Computed values

At the PBEsol+D3(BJ) level, LiGaS2 [P-4m2] shows an atomic volume of 19.2 Å3/atom. When LiGaS2 (Pna21) is measured, the volume is 19.90 Å³/atom (diffraction).
At the Stillinger-Weber (force field) level, Zn4SSe3 [P3m1] (under an applied pressure of 4.5 GPa) shows an atomic volume of 20.9 Å3/atom.
According to CHGNet 0.3.0 (machine-learned potential), MgCdS2 [R3m] ((0001) biaxial strain, ε = +1.5%) has an atomic volume of 25.0 Å3/atom.
At the LDA level, TiCuB [Cmcm] ((001) biaxial strain, ε = -2.25%) shows an atomic volume of 10.0 Å3/atom.